Hf2Zr3O10 (I4/mmm), -1.5% biaxial strain in the (001) plane | PBE | cell parameter a 3.552 Å | c-axis length 25.64 Å | D_calc 8.117 g/cm³ | nearest-neighbor distance averaged over all atoms 2.187 Å | shortest Hf–X distance (X in the first shell) 2.183 Å | longest center-to-vertex distance in the Hf coordination polyhedron 2.183 Å
tin germanide (SnGe) (P6₃mc) | r2SCAN | shear modulus (VRH average) 34.50 GPa | VRH-averaged elastic modulus E 85.68 GPa | energy relative to the P3m1 phase -44.53 meV per atom | ν_VRH 0.242 | estimated Vickers hardness (empirical correlation) 5.209 GPa | speed of sound (longitudinal, polycrystalline) 4.284 km/s
ruthenium cobalt nickel silicide (RuCoNiSi₆) (P3m1), external pressure of 15 GPa | PBE | volume 12.8 Å3/atom
MoS₂ (molybdenum disulfide), 2D sheet, in-plane ε_xx = ε_yy = +1.2% | RPBE | min. optical phonon freq. at Γ (imag. as negative) 265.7 cm⁻¹
MgCd4O5 (P63mc), +3.6% shear strain between [11-20] and [0001] | PBEsol | theoretical electronic band gap 0.00 eV
PF₄I (P4/nmm) | HSE06@PBE | theoretical smallest direct gap 3.279 eV
Sr₂CuAsO₆ (Fm-3m) | PBEsol | formation energy per atom -1.85 eV per atom
infinite-layer CaCuO₂ | PBE (remark: doubtful: it includes the strain energy of another functional's geometry) | formation energy per atom -1.74 eV per atom
hafnium zirconium tantalum nitride (Hf₃ZrTa₂N₆) (C2), [001] axis strained uniaxially by -1.2% | PBE | cell parameter a 9.278 Å | lattice constant b 5.369 Å | c-axis length 6.234 Å | D_calc 13.09 g/cm³ | nearest-neighbor distance averaged over all atoms 2.216 Å | shortest Hf–X distance (X in the first shell) 2.230 Å
titanium zirconium molybdenum sulfide (Ti₂ZrMoS₈) (C2/m) | MACE-MPA-0 (machine-learned potential) | shear modulus (VRH average) 23.89 GPa | VRH-averaged elastic modulus E 61.20 GPa
TaOS (Cmmm), external pressure of 4 GPa | PBE | cell parameter a 6.735 Å | lattice constant b 8.524 Å | c-axis length 3.190 Å | D_calc 8.304 g/cm³ | nearest-neighbor distance averaged over all atoms 2.178 Å | shortest Ta–X distance (X in the first shell) 2.046 Å
Ru₂PtAgAl₂ intermetallic (P4mm) | SevenNet-0 (machine-learned potential) (remark: doubtful: it relaxed to a cell whose proportions differ from the given one's by over 8%) | shear modulus (VRH average) 42.40 GPa | VRH-averaged elastic modulus E 118.8 GPa | elastic constant C11 231.8 GPa | elastic constant C12 154.6 GPa | elastic constant C13 195.9 GPa | elastic constant C33 294.2 GPa
tausonite (strontium titanate), [111] axis strained uniaxially by +1.2% | PBE+U | volume 12.4 Å3/atom; vs experimental value: unstrained SrTiO3 (Pm-3m): volume = 11.91 Å³/atom (diffraction)
Ti₅CN₄ (R-3m), biaxial ε_∥ = +2%, (0001) plane | RPBE | density of states within about 0.2 eV of the Fermi energy 0.391 states/eV per atom
Ni₃AgCuIn intermetallic (P-6m2), external pressure of 10 GPa | PBE | density of states within about 0.2 eV of the Fermi energy 0.599 states/eV per atom
indium aluminum arsenide (InAl₂As₃) (P3m1), [0001] axis strained uniaxially by +2.4% | PBEsol | volume 24.9 Å3/atom